Ni2SiO4 olivine: theory against experiment

Volume. Calculations give 10.14 Å³/atom with hybrid DFT (HSE06), 10.05 Å³/atom with DFT (r2SCAN), 10.15 Å³/atom with r2SCAN+U and 10.05 Å³/atom with r2SCAN+U+rVV10. Measurements give 10.10 Å³/atom (298 K, diffraction) and 10.11 Å³/atom (diffraction).

Poisson's ratio. Calculations give 0.29 with r2SCAN+U. In the lab it is 0.29 (olivine, single crystal, 298 K, Hill average of single-crystal constants, Brillouin scattering).

Formation energy. Calculations give -1.956 eV/atom with DFT (r2SCAN), -2.115 eV/atom with hybrid DFT (HSE06), -2.05 eV/atom with r2SCAN+U and -2.035 eV/atom with r2SCAN+U+rVV10. Measurements give -1400.8 kJ/mol, or -2.074 eV/atom (formation enthalpy, orthorhombic, 298 K), -1397 kJ/mol, or -2.068 eV/atom (formation enthalpy, olivine, 298.15 K, combined solution calorimetry and phase equilibria), -1396.5 kJ/mol, or -2.0677 eV/atom (formation enthalpy, olivine, 298 K) and -335.85 kcal/mol, or -2.0806 eV/atom (formation enthalpy, 298 K).